rhombohedral Lu6MoO12 in R-3 by HSE06 -> computed direct gap E_g,dir 3.706 eV
CH7N7O4 in Pc, +3.6% equibiaxial strain in (001), other strain components zero by HSE06+D3(BJ) -> computed direct gap E_g,dir 4.186 eV
InB3NP3 in Pm, at a pressure of 3 GPa by r2SCAN -> mean atomic volume 13.0 Å3/atom
pyrite-type PdSe2 by rVV10 -> density of states N(E) averaged over approximately E_F ± 0.4 eV 0.589 states/eV per atom, arithmetic mean of the Voigt and Reuss shear moduli 16.99 GPa, aggregate Young's modulus Y (VRH) 47.69 GPa, energy relative to the 1T phase 21.37 meV/atom, Hill-averaged Poisson ratio 0.404, isotropic aggregate V_P 3.903 km/s
NbRuCoIr in F-43m by PBEsol+DMFT -> computed band-gap energy 0.00 eV
SrPdF6 in R-3 by LDA -> elastic stiffness constant C33 66.59 GPa, elastic stiffness constant C44 21.68 GPa, Hill-averaged Poisson ratio 0.401, isotropic aggregate V_P 3.665 km/s, transverse elastic wave velocity in the polycrystal 1.491 km/s, Debye temperature from elastic constants 211.8 K
CdPb4Te2Se3 in Cm by HSE06 -> formation energy from the elements -0.52 eV per atom
Cd6Cu in R-3, on the lattice of Ag6Cu by PBEsol -> density of states N(E) averaged over approximately E_F ± 0.2 eV 0.301 states/eV per atom
C16H2Br2F10N4 in P-1, at a pressure of 2 GPa by AM05 (remark: doubtful) -> CBM effective mass 8.75 m_0
Mn2N in P-31m, spins up-up-down by PBEsol -> magnetic moment 0.40 μB/atom
cubic BaTiO3 in Pm-3m, at 12 GPa by r2SCAN (remark: doubtful) -> orientationally averaged effective hole mass (harmonic average) 1.143 m_0
RuCo3Ni3 in R3m by r2SCAN (remark: doubtful: the average over energy may be far from the value at the Fermi level itself, and can even change the other way) -> density of states N(E) averaged over approximately E_F ± 0.2 eV 1.123 states/eV per atom
MgPd2Ag in Fm-3m by r2SCAN -> formation energy from the elements -0.44 eV per atom
Cr2Pd3Pt5 in Pm, FM state by vdW-DF2 -> density of states N(E) averaged over approximately E_F ± 0.2 eV 1.323 states/eV per atom, electron spin polarization in an energy window around E_F 46.81 %, largest on-site spin moment 2.939 μ_B
Pb3Nb2O8 in R-3m by HSE06 -> computed band-gap energy 4.15 eV; vs experiment: Pb3Nb2O8 (phase not stated): band gap 2.72 eV
hexagonal Ni3In, uniaxial strain ∥ [0001]: -1.6% by HSEsol -> computed band-gap energy 0.00 eV; vs experiment: unstrained Ni3In (P63/mmc): band gap 0 eV (a metal, no gap)